Be2CdS5Zn2 in R3m, no. 160 | SevenNet-l3i5 (machine-learned potential) | bulk elastic modulus 74 GPa
Hf3InN in Pm-3m, on the lattice of Ti3InN | GGA-PBEsol (remark: without LO-TO splitting) | highest phonon wavenumber at q = 0 (without LO–TO splitting) 703 cm^-1
KNbO3 in P4mm, -1.5% uniaxial strain along [001] | PET-MAD-S 1.6 (machine-learned potential) | volume 13 Å³/atom; vs observed: unstrained KNbO3 (P4mm): volume = 12.98 Å³/atom (diffraction)
α-Sb2Te3 | rVV10 (remark: without LO-TO splitting) | highest phonon wavenumber at q = 0 (without LO–TO splitting) 155 cm^-1; vs observed: highest zone-centre phonon = 165 cm⁻¹ (rhombohedral, Raman spectroscopy)
RuW3 in Immm, no. 71 | HSE | electronic density of states near the Fermi level (within about 0.2 eV) 0.595 states/eV per atom | mean magnitude of the group velocity on the Fermi surface 5.421 10⁵ m/s
AlLaNi3Zn in P2/m, no. 10 | HSE12s+SOC | electronic density of states near the Fermi level (within about 0.2 eV) 0.493 states/eV per atom
YBiV2O8 in I-4m2 | mBEEF | BiVO4–YVO4 mixing energy (I41/amd endmembers as reference) 4.116 meV atom⁻¹
Nb5Fe in P4/mmm | r²SCAN | net magnetization 0.1 μ_B/atom
S3SeVZr in P3m1, no. 156, at the lattice parameters of ZrSnS3Se | rVV10 | lowest q = 0 optical phonon frequency ν_opt (minus sign if imaginary) -134.5 cm^-1
BiLiS2 in R-3m, no. 166, under biaxial strain of +0.75% in the (0001) plane | GGA-PBEsol | calculated minimum direct band gap 1.250 eV
Be2Se2TeZn in I-4m2, no. 119 | r2SCAN+SOC | E_form -0.7 eV per atom
Ta2W2Ag in I4/mmm | GGA-PBEsol | electronic density of states near the Fermi level (within about 0.2 eV) 0.852 states/eV per atom | shear modulus (VRH average) 49.52 GPa | Hill-averaged Young's modulus 138.3 GPa | elastic constant C11 296.1 GPa | elastic constant C12 217.2 GPa | elastic constant C13 209.4 GPa
IrLiSe2 in R-3m, no. 166 | mTASK | calculated E_g 1.6 eV
HfTi2 in P-62m, no. 189, at the lattice parameters of HfZr2 | WC | electronic density of states near the Fermi level (within about 0.2 eV) 1.320 states/eV per atom
AsIn5N2PSb in Cm, no. 8 | HSE | volume 23 Å³/atom
Cd2HgSTe2 in Cm, no. 8 | SCAN+rVV10 | E_form -0.4 eV per atom